DFT results

| formula | symmetry | case | method | mean atomic volume [Å3/atom] | measured |
|---|---|---|---|---|---|
| Ni2Pt5Co2Pd | P2/m, #10 | +1% uniaxial strain along [100] | GGA-PBEsol | 13.4 | - |
| lonsdaleite-type Sn | - | - | r²SCAN | 35.3 | Sn (I41/amd): volume = 27.05 Å³/atom (diffraction) |
| AlAg4Sc5 | P4/mmm, #123 | +0.75% biaxial strain in the (100) plane | r²SCAN | 19.9 | - |
| LaPd4Ag | F-43m | - | OFR2 | 17.9 | - |
| Al5Cu2AgNi2 | C2/m, #12 | +2.4% biaxial strain in the (010) plane | SevenNet-0 (machine-learned potential) | 14.7 | - |
| Mo3S4Te2 | P3m1 | -1% biaxial strain in the (0001) plane | vdW-DF3-opt2 | 20.4 | - |
| CoB2PbO6 | R-3, #148 | - | PET-OMat-S (machine-learned potential) | 10.6 | - |
| BiSnIn | P-43m, #215 | - | r²SCAN | 31.9 | - |